First-principles data

## Mg3CdAs8 in C222
DFT-PBEsol results
formation energy: -0.2 eV atom⁻¹

## AgAuZn2Zr2 in P-6m2, pressure: 7.5 GPa
HISS results
average DOS within approximately ±0.2 eV of the Fermi level: 0.488 states/eV per atom

## CsNa2NbO4 in I-42m, biaxially strained by -3% in the (001) plane
r²SCAN+D3(BJ) results
remark: without LO-TO splitting
ω_max(Γ): 825 cm-1

## CaTi2O4-type Al2MgO4
DFT-r2SCAN results
longest Mg bond length in the first coordination shell: 2.198 Å

## BiCd4 in P-3m1
PET-OMat-S (machine-learned potential) results
wavenumber of the lowest-lying optical phonon at the Brillouin zone centre (negative if imaginary): 18.13 cm-1

## inverse perovskite InNSc3, uniaxially strained by -2.4% along [110]
HISS results
calculated band gap Eg: 0.0 eV

## AsCdPd5 in P4/mmm
DFT-PBEsol results
volume per atom: 16 Å3/atom

## KTaO3 in Pm-3m, started as Pm-3m
DFT-HSE06 results
calculated band gap Eg: 3.1 eV
experiment: band gap = 3.5 eV (perovskite)

## Bi4O7 in P-1
DFT-r2SCAN results
unit-cell edge length a: 6.766 Å
lattice parameter b: 7.005 Å
lattice constant c: 7.817 Å
D_calc: 9.158 g cm⁻³
average nearest-neighbour interatomic distance: 2.131 Å
experiment: a = 6.725, b = 6.995, c = 7.796 Å (295 K, synchrotron and neutron powder diffraction, on the paper's own axes)

## AuCsKP in P2_1/m
PET-OMAD-S (machine-learned potential) results
volume per atom: 30 Å3/atom

## AlGaSe5 in I-4, pressure: 1.5 GPa
DFT-r2SCAN results
volume per atom: 24 Å3/atom

## ordered Mg0.6Zn0.4O in C2/m
DFT-r2SCAN results
formation energy: -2.4 eV atom⁻¹

## ordered In0.25Ga0.5Al0.25Sb in Amm2
PET-MAD-S 1.6 (machine-learned potential) results
volume per atom: 31 Å3/atom

## As3B6PSb2 in P3m1
DFT-HSE06 results
calculated smallest valence-to-conduction band gap at the same k-point: 1.909 eV

## ordered AgInSe0.5S0.5Te in C2
DFT-HSE06 results
Γ-point frequency of the computational cell's topmost phonon branch: 290.8 cm-1
formation energy referenced to the I212121 phases of AgInSeTe and AgInSTe: -0.368 meV atom⁻¹

## Br6Li2PbSn in Pm
DFT-r2SCAN results
calculated band gap Eg: 2.9 eV

## IrSiSe in P21/c
PET-MAD-S 1.6 (machine-learned potential) results
formation energy: -0.6 eV atom⁻¹

## 2H delafossite CuO2Y, uniaxially strained by +0.8% along [0001]
PBEsol+U results
strain energy per atom: 0.593 meV atom⁻¹
uniaxial stress (+ tensile, − compressive): 1.741 GPa

## Cs3S2Se2Ta in Fmm2, biaxially strained by -2% in the (001) plane
GLLB-SC results
calculated band gap Eg: 4.4 eV

## CaMgO6Sn2 in R3
r²SCAN+D3(BJ) results
Γ-point frequency of the computational cell's topmost phonon branch: 658.3 cm-1
formation energy referenced to the R-3 phases of CaSnO3 and MgSnO3: 13.51 meV atom⁻¹

## CdCsF6Sc in P312
r²SCANh results
volume per atom: 20 Å3/atom

## Al2As3Ga in Immm
SG4 results
volume per atom: 18 Å3/atom

## N2Sc3 in P-3m1, biaxially strained by +1.5% in the (0001) plane
DFT-PBEsol results
average DOS within approximately ±0.2 eV of the Fermi level: 0.312 states/eV per atom
strain energy per atom: 6.837 meV atom⁻¹
direction-averaged in-plane stress σip (positive for tension): 5.144 GPa

## ordered Hg0.6Zn0.4Se0.2Te0.8 in R3m
optB88-vdW results
formation energy: -0.2 eV atom⁻¹